Computed values

PBEsol gives Ni₅Co₄FeMn₂ (Pmm2, orthorhombic) a magnetic moment per atom of 1.2 Bohr magnetons per atom.

r2SCAN predicts that NaHCl₂ (Pnnm, orthorhombic) has a direction-averaged hole mass m_h (harmonic mean) of 1.414 mₑ.

r2SCAN gives TiSe (titanium monoselenide) (Pnma, orthorhombic) (+1.6% uniaxial strain along [001]) a distance from selenium to the furthest atom in its first coordination sphere of 2.828 Å and an average lateral strain of -0.438 %.

r2SCAN+D3(BJ)-ATM gives Ti₃Si₂O (C2/m, monoclinic) a volume of 14 A^3/atom.

PBEsol gives Ag₂O (silver oxide) (R3̄m, rhombohedral) a N(E) within ~0.2 eV of E_F of 0.721 states/eV per atom.

PBEsol0 predicts that SiSb2Te4 (R3m) (R3m order with 30% unlike pairs) (remark: doubtful: it includes the strain energy of another functional's geometry) has an energy difference ΔE with respect to the R3̄m arrangement having 40% dissimilar-atom pairs of 1.366 meV per atom.

r2SCAN gives Sn4PbSe5 (I4/m) an a-axis lattice constant of 9.578 Å, a unit-cell parameter c of 6.052 Å, a mass per unit volume of 6.442 g/cm³, an average nearest-neighbor distance of 2.989 Å, a shortest bond length from Sn to its first coordination sphere of 2.979 Å and a distance from tin to the furthest atom in its first coordination sphere of 3.043 Å.

r2SCAN predicts that Cr4AgHgSe8 (F-43m) (spins tetrahedral) has a computed bandgap of 0.0 eV.

WC predicts that Zr₂PbBaO₆ (Amm2, orthorhombic) has a conduction-band effective mass of 0.61 mₑ.

HSE06 predicts that AgSbS2 (Pnma) (-0.5% biaxial strain in the (010) plane) has a volume of 24 A^3/atom. In experiments on unstrained AgSbS2 (C2/c), the volume is 23.17 Å³/atom (diffraction).

r2SCAN gives Bi₂SnHg (P4/mmm, tetragonal) a mass per unit volume of 9.910 g/cm³, an a-axis lattice constant of 4.013 Å, a unit-cell parameter c of 7.672 Å and a mean Hg-site bond distance (CN = 10) of 3.662 Å.

M06-2X predicts that AlBiTe (Pnma) has a computed lowest direct bandgap of 3.366 eV.

SCAN+rVV10 predicts that Ti₂TaSe₄Te₂ (P3m1, trigonal) (on the lattice of TaMo2Se4Te2) (remark: doubtful: the cell isn't fully relaxed) has a N(E) within ~0.2 eV of E_F of 0.652 states/eV per atom.

rev-vdW-DF2 gives SnIn₄Au₃ (P4mm, tetragonal) (remark: doubtful: it includes the strain energy of another functional's geometry) a formation energy per atom of -0.1 eV atom⁻¹.

r2SCAN gives In₃PdIrHf₃ (P6̄, hexagonal) (on the lattice of Ti3IrPdIn3) a N(E) within ~0.2 eV of E_F of 0.437 states/eV per atom.

HSE06 gives TiMnH₆ (R3̄m, rhombohedral) a magnetic moment per atom of 0.3 Bohr magnetons per atom.

r2SCAN+rVV10 gives C₇H₈Te (P2₁, monoclinic) a volume of 11 A^3/atom.

r2SCAN predicts that AuInS2 (P42/m) (remark: doubtful: it relaxed to a cell whose proportions differ from the given one's by over 8%) has a conduction-band effective mass of 0.95 mₑ.

r2SCAN+D3(BJ) predicts that C₇H₈Se (P2₁, monoclinic) (at 2 GPa) has a volume of 9 A^3/atom.

PBEsol predicts that A15 AuZr₃ (Pm3̄n, cubic) (-3% biaxial strain in the (110) plane) has a N(E) within ~0.2 eV of E_F of 1.046 states/eV per atom, an energy difference ΔE with respect to the unstrained lattice of 24.99 meV per atom and a mean biaxial stress (tension positive) of -7.103 GPa.

PBEsol+DMFT gives GaPdMn2N (P4/mmm) (on the lattice of FePdMn2N) a maximum long-time d-shell magnetic moment in the paramagnetic phase of 2.933 Bohr magnetons and a largest equal-time local magnetic moment of any d shell of 3.221 Bohr magnetons.

r2SCAN predicts that PtSrGe₃ (I4mm, tetragonal) has an a-axis lattice constant of 4.514 Å, a unit-cell parameter c of 10.11 Å, a mass per unit volume of 8.071 g/cm³ and an average nearest-neighbor distance of 2.665 Å. As measured, it has a = 4.486, c = 10.136 Å (BaNiSn3 type, powder, X-ray Rietveld refinement).

SG4 gives ScInTe2 (R-3m) a volume of 29 A^3/atom.

PBEsol+DMFT gives Sc2MnCuIn4 (Amm2) a computed bandgap of 0.0 eV.

SCAN predicts that TiCaCl₆ (R3̄, rhombohedral) has a computed bandgap of 2.5 eV.

AM05 gives SnBa₂Te₅ (Cm, monoclinic) (remark: doubtful: it includes the strain energy of another functional's geometry) a formation energy per atom of -0.9 eV atom⁻¹.

PBEsol gives CoIr₂Nb (Amm2, orthorhombic) a formation energy per atom of -0.5 eV atom⁻¹.

PBEsol predicts that MgCa₂O₃ (P3̄m1, trigonal) has a volume of 12 A^3/atom.

r2SCAN predicts that Mg2SnO4 (I-42d) has a formation energy per atom of -2.4 eV atom⁻¹.

BEEF-vdW gives Ni4Te3SO4 (I4mm) (spins alternating (110) planes) a N(E) within ~0.4 eV of E_F of 0.592 states/eV per atom, a spin polarisation in the vicinity of the Fermi level of -14.93 % and a largest atomic spin magnetic moment of 1.024 Bohr magnetons.

SCAN gives Ba2Ag4CuGe3 (P-4m2) (+1.5% biaxial strain in the (001) plane) an energy difference ΔE with respect to the unstrained lattice of 2.716 meV per atom and a mean biaxial stress (tension positive) of 1.300 GPa.

evGW0@r2SCAN predicts that GaNbF8 (Cmmm) has a computed lowest direct bandgap of 8.509 eV and a median optical transition energy of 16.32 eV.